At the rev-vdW-DF2 level, Mg2HfO4 [C2/m] (remark: doubtful: it includes the strain energy of another functional's geometry) shows a ΔH<sub>f</sub> of -3.23 eV/atom. At the r2SCAN+SOC level, trigonal Ga<sub>3</sub>Ta<sub>2</sub>Hf<sub>3</sub> [P-31m] shows a mean density of states in a window of roughly ±0.4 eV centred on E<sub>F</sub> of 0.494 states/eV per atom. According to LDA, an antimony-for-tin substitution in stannite CZTSe (site fraction 1/4) has a computed energy gap between occupied and unoccupied states of 0.000 eV. According to r2SCAN+D3(BJ)-ATM, the neutral nitrogen vacancy (next to 4 In) in orthorhombic ordered In<sub>0.8</sub>Ga<sub>0.2</sub>N [Imm2] (30-atom simulation cell) has a computed width of the largest electronic gap close to E<sub>F</sub> of 1.195 eV and a computed energy gap between occupied and unoccupied states of 0.000 eV. Experimentally, In0.8Ga0.2N (alloy, P63mc) has a band gap of 0.98 eV (film, 10 K, photoluminescence). At the MACE-MPA-0 (machine-learned potential) level, a tellurium-for-phosphorus substitution in orthorhombic GaSrP [Pnma] (site fraction 1/8) (remark: doubtful: it relaxed to a cell whose proportions differ from the given one's by over 8%) shows a substitution energy E<sub>sub</sub> of -0.14 eV. At the PBEsol level, an iron-for-titanium substitution in monoclinic Ti<sub>2</sub>V<sub>2</sub>O<sub>7</sub> [C2/m] (site fraction 1/6) shows a mean density of states in a window of roughly ±0.4 eV centred on E<sub>F</sub> of 0.469 states/eV per atom, a spin polarization near E<sub>F</sub> of 69.31 %, a net magnetic moment of the simulation cell (spin only) of 12.07 μB and a max. atomic spin moment m<sub>s</sub> of 1.877 μB. At the r2SCAN level, monoclinic AlGa<sub>3</sub>BAs<sub>5</sub> [Cm] shows a ΔH<sub>f</sub> of -0.33 eV/atom. According to LDA, a (1 1 0)-oriented surface of orthorhombic AuURbSe<sub>3</sub> [Cmcm] (7.9 Å thick film) has a magnetic moment of 0.33 μ_B/atom. According to PBEsol, a tellurium-for-sulfur substitution in tetragonal Nb<sub>5</sub>S<sub>4</sub> [I4/m] (site fraction 1/12) has a substitution energy E<sub>sub</sub> of 1.64 eV. According to HSE12s, a (1 0 0)-oriented surface of orthorhombic Al<sub>2</sub>In<sub>3</sub>N<sub>2</sub>P<sub>3</sub> [Imm2] (7.5 Å thick film) has a computed direct band gap of 1.319 eV. According to PBEsol, the (110) surface of Sc4FeZn3 [P4/mmm] (9.1 Å film) has a workfunction of 3.78 eV. According to HISS, tetragonal IrRuLaAs<sub>2</sub> [I-4m2] has a computed E<sub>g</sub> of 0.00 eV. According to AM05+SOC, Co3Ni2Ag3 [Cmmm] has a magnetic moment of 0.77 μ_B/atom. According to PET-OMAD-S+D3(BJ) (machine-learned potential), Zr2Sn2SSe7 [P3m1] has a C<sub>44</sub> of 18.42 GPa and a ν<sub>VRH</sub> of 0.245. At the r2SCAN+SOC level, a lithium-for-calcium substitution in orthorhombic Sn<sub>4</sub>Cu<sub>3</sub>MgCa<sub>2</sub> [C222] (site fraction 1/6) (remark: doubtful: it includes the strain energy of another functional's geometry) shows a substitution energy E<sub>sub</sub> of 1.74 eV. At the HSEsol level, the (010) surface of AgHgSI [P212121] (3.8 Å film) shows an ionisation energy of 6.42 eV. According to LDA, rhombohedral Ni<sub>3</sub>CuPtNb [R3m] (remark: doubtful: it includes the strain energy of another functional's geometry) has an enthalpy of mixing ΔH<sub>mix</sub> from the F-43m end members NbPtCu<sub>4</sub> and NbPtNi<sub>4</sub> of 1.108 meV/atom. At the r2SCAN level, a neutral gold-on-silver antisite defect in tetragonal Ag<sub>2</sub>Au<sub>9</sub>Mn [P4/mmm] (24-atom cell, μ<sub>i</sub> = μ<sub>i</sub>(pure element)) (remark: not the ground state) shows an energy of formation of 0.22 eV. According to MS-PBEl, a (11-20)-oriented surface of hexagonal InZr<sub>4</sub>C<sub>2</sub>S [P-6m2] (8.4 Å thick film) (remark: doubtful: it includes the strain energy of another functional's geometry) has a specific surface energy of 2.08 J m⁻². According to HSE06, orthorhombic LaInO<sub>3</sub> (lanthanum indate) [Imma] has a unit-cell parameter a of 5.814 angstrom, a b-axis length of 8.379 angstrom, a lattice constant c of 5.788 angstrom, a density of 7.107 g cm⁻³, a mean NN distance of 2.189 angstrom and an In–neighbour distance averaged over the 6 closest atoms of 2.161 angstrom. According to HSE06, a (0 1 0)-oriented surface of monoclinic MoLaO<sub>4</sub> [C2/c] (17.2 Å thick film) has an ionisation energy of 4.17 eV. According to PBEsol, a thin (0001)-oriented layer of In<sub>2</sub>AgNi<sub>2</sub> (thickness ≈ 10 Å, indices referred to the ordered cell, Al substituted for the outermost In) has a workfunction of 4.51 eV. According to r2SCAN, the neutral antimony vacancy in orthorhombic Sr<sub>5</sub>Ge<sub>2</sub>Sb [Fmmm] (32-atom simulation cell) has a mean outward NN displacement Δr around the defect of 0.049 angstrom and a largest atomic shift in the host crystal of 0.175 angstrom. At the r2SCAN level, a scandium-for-calcium substitution in tetragonal Au<sub>2</sub>CaSr<sub>2</sub> [P4/mbm] (site fraction 1/6) shows a mean density of states in a window of roughly ±0.4 eV centred on E<sub>F</sub> of 0.620 states/eV per atom.